First-principles data

Crystal, Space group, Case, experimental value, Method, Remark, Volume [Å³ per atom]
ordered Hf₀.₅Zr₀.₅N, #156, -, -, PET-MAD-S 1.6 (machine-learned potential), -, 11.8
BaMg2Bi2, P-3m1, -, volume = 33.63 Å³/atom (diffraction), PBEsol, -, 33.5
Bi₃SbSe₃Te₃, #160, -, -, PET-OMat-S+D3(BJ) (machine-learned potential), -, 30.5
Tl₂CdGeTe₄, #121, -, "volume = 31.08 Å³/atom (175 K, diffraction)", PET-MAD-S 1.6 (machine-learned potential), -, 32.8
GeS (germanium monosulfide), #160, -1.5% biaxial strain parallel to (0001), unstrained GeS (Pnma): volume = 20.54 Å³/atom (diffraction), PET-OMat-S (machine-learned potential), doubtful: it relaxed to a cell whose proportions differ from the given one's by over 8%, 21.1
CdGa₂SiO₆, #164, -, -, PBE+D3(BJ), -, 11.5
MoAs₂ (molybdenum diarsenide), #12, -, MoAs2 (C2): volume = 16.77 Å³/atom (diffraction), MACE-MPA-0 (machine-learned potential), -, 17.1
BaCuHfO₄, #107, at a pressure of 8 GPa, -, PET-OMAD-S (machine-learned potential), -, 12.5
MoSeS (molybdenum sulfide selenide), #164, -1.6% biaxial strain parallel to (0001), -, PET-OMat-S+D3(BJ) (machine-learned potential), -, 18.1
SnCSi₂O₈, #156, at a pressure of 1.5 GPa, -, PBEsol, -, 17.3
LiMgPdAu, #216, -, -, PBE, -, 16.4
wurtzite indium(III) antimonide, #186, -1.5% biaxial strain parallel to (0001), unstrained InSb (F-43m): volume = 33.98 Å³/atom (diffraction), PET-OMAD-S+D3(BJ) (machine-learned potential), -, 32.7
LiScCoH₅, #129, +3% biaxial strain parallel to (001), -, PET-OMat-S (machine-learned potential), -, 8.6
zinc blende gallium(III) nitride, #216, -, GaN (P63mc): volume = 11.52 Å³/atom (diffraction), r2SCAN, -, 11.4
In5P3As2, R3m, +1.5% uniaxial strain along [0001], -, PBEsol, -, 26.7
W₃Ta₄, #166, -, -, optB88-vdW, -, 17.7